When NaHF2 [R-3m] is calculated with GW (G0W0 from PBE), the computed smallest direct gap is 11.43 eV.

When Y3InS3Se3 [R3m] is calculated with LDA, the cell volume per atom is 24.5 Å^3/atom.

We ran PBEsol on ordered Hf0.5Ti0.5N [R3m] and found that its density is 8.073 g/cm3, its mean nearest-neighbor separation is 2.012 Å, its unit cell dimension a is 3.335 Å, its lattice parameter c is 16.29 Å and its average Ti-site bond length (4 nearest neighbors) is 1.998 Å.

When ordered Cd0.5Hg0.5Se [P3m1] is calculated with B3LYP, the computed smallest direct gap is 0.791 eV.

When Ba3Sn2TiO9 [P4/mmm] (+0.8% (100) biaxial strain) is calculated with PBEsol, the conduction-band effective mass is 0.24 m_e.

We ran PBEsol on KAsCO [R3m] (remark: without LO-TO splitting) and found that its highest-frequency Γ mode without LO–TO splitting is 1744 cm⁻¹.

When Mg3GaP [Pm-3m] is calculated with PET-MAD-S 1.6 (machine-learned potential), the cell volume per atom is 22.7 Å^3/atom.

We ran GFN1-xTB (tight binding) on LiC6 [P6/mmm] (-3% (0001) biaxial strain) and found that its cell volume per atom is 8.1 Å^3/atom.

When Ti2PtSe2Te4 [P3m1] (-1.5% [11-20] uniaxial strain) is calculated with optB88-vdW, the average DOS within approximately ±0.2 eV of the Fermi level is 0.453 states/eV per atom.

When rutile tin(IV) oxide [P4_2/mnm] (under biaxial strain of +2% in the (110) plane, other dimensions fixed) is calculated with rigid-ion Morse (force field) (remark: without LO-TO splitting), the highest-frequency Γ mode without LO–TO splitting is 813 cm⁻¹. Experiment gives unstrained SnO2 (rutile, P42/mnm) a highest zone-centre phonon of 779.5 cm⁻¹ (powder, 80 K, Raman spectroscopy).

We ran LDA on CoPd3SiGe3 [Pm] (remark: doubtful: it includes the strain energy of another functional's geometry) and found that its heat of formation is -0.50 eV/atom.

When indium monophosphide (InP) is calculated with WC, the Hill-averaged Poisson ratio is 0.293, the calculated Vickers hardness (empirical relation) is 4.899 GPa, the polycrystalline longitudinal sound velocity is 4.817 km/s, the speed of sound (shear waves, polycrystal) is 2.606 km/s and the Debye temperature from elastic constants is 294.8 K. Experimentally, it has a Poisson's ratio of 0.36, a microindentation hardness of 4.1 GPa, a longitudinal speed of sound of 5.13 km/s, a transverse speed of sound of 3.1 km/s and a Debye temperature of 321 K (zincblende, 0 K).